First-principles data

Task: estimate the DFT-r2SCAN result for orthorhombic LaGe5 (Immm) (biaxially strained by +0.75% in the (100) plane).
Answer: volume per atom 21 A^3/atom

Q: What does BEEF-vdW give for Fr3YF6 (I4/m)?
A: The volume per atom is 27 A^3/atom.

In experiments on unstrained BeO (P63mc), the volume is 6.90 Å³/atom (diffraction).
Q: What does DFT-PBEsol give for zinc-blende BeO (biaxially strained by +2% in the (110) plane)?
A: The volume per atom is 7 A^3/atom.

Q: What does MS0 give for rhombohedral SnSi7 (R3m) (biaxially strained by -2% in the (0001) plane)?
A: The volume per atom is 21 A^3/atom.

Task: estimate the DFT-r2SCAN result for orthorhombic ZrPd3Au2 (Cmmm).
Answer: volume per atom 17 A^3/atom

In the lab, unstrained CsHgF3 (Pm-3m) shows a volume of 19.09 Å³/atom (diffraction).
Task: estimate the PBEsol+D3(BJ) result for cubic perovskite CsHgF3 (Pm-3m) (biaxially strained by -2.4% in the (111) plane).
Answer: volume per atom 18 A^3/atom

Task: estimate the vdW-DF-cx result for LaBi2O4Br (P4/mmm).
Answer: volume per atom 18 A^3/atom

Q: What does MACE-MPA-0 (machine-learned potential) give for triclinic MgCd3HgO5 (P1)?
A: The volume per atom is 16 A^3/atom.

Q: What does DFT-PBEsol give for monoclinic K2CdCl4 (C2/m)?
A: The volume per atom is 27 A^3/atom.

Task: estimate the r2SCAN+D3(BJ)-ATM result for tetragonal InSn (I41/amd).
Answer: volume per atom 26 A^3/atom

Task: estimate the DFT-PBEsol result for orthorhombic NiPd5 (Cmmm).
Answer: volume per atom 14 A^3/atom

Q: What does SevenNet-l3i5 (machine-learned potential) give for tetragonal Ti3Fe2Zn (P4/mmm) (P = 2.5 GPa)?
A: The volume per atom is 13 A^3/atom.

Task: estimate the DFT-PBEsol result for Pd2AgZn (Fm-3m) (at 12 GPa).
Answer: volume per atom 14 A^3/atom

Q: What does optPBE-vdW give for ScZnNiIn (F-43m)?
A: The volume per atom is 17 A^3/atom.

Q: What does DFT-r2SCAN give for Ba3SrGe2Te8 (Pm)?
A: The volume per atom is 38 A^3/atom.

In the lab, MgMoN2 (P63/mmc) shows a volume of 9.68 Å³/atom (298 K, diffraction).
Task: estimate the vdW-DF-C09 result for hexagonal MgMoN2 (P63/mmc).
Answer: volume per atom 10 A^3/atom

Task: estimate the DFT-r2SCAN result for orthorhombic CsKAgSb (Ama2).
Answer: volume per atom 39 A^3/atom

Task: estimate the WC result for rhombohedral NaSrTeI (R3m).
Answer: volume per atom 36 A^3/atom

Q: What does WC give for rhombohedral Na2Li2SrP2 (R-3m)?
A: The volume per atom is 21 A^3/atom.

Task: estimate the CHGNet 0.3.0+D3(BJ) (machine-learned potential) result for rhombohedral LaF2Cl (R-3m).
Answer: volume per atom 19 A^3/atom

Task: estimate the HISS result for orthorhombic In4SnPb3 (C222).
Answer: volume per atom 28 A^3/atom

Task: estimate the DFT-r2SCAN result for monoclinic LaLu3N2Se2F2 (Cm) (biaxially strained by -1% in the (010) plane).
Answer: volume per atom 19 A^3/atom

In experiments on NiSi2 (Fm-3m), the volume is 13.17 Å³/atom (diffraction).
Q: What does DFT-PBEsol give for cubic NiSi2 (Fm-3m)?
A: The volume per atom is 13 A^3/atom.

Task: estimate the DFT-HSE06 result for orthorhombic MgCd2S2Se (Imm2) (P = 3 GPa).
Answer: volume per atom 24 A^3/atom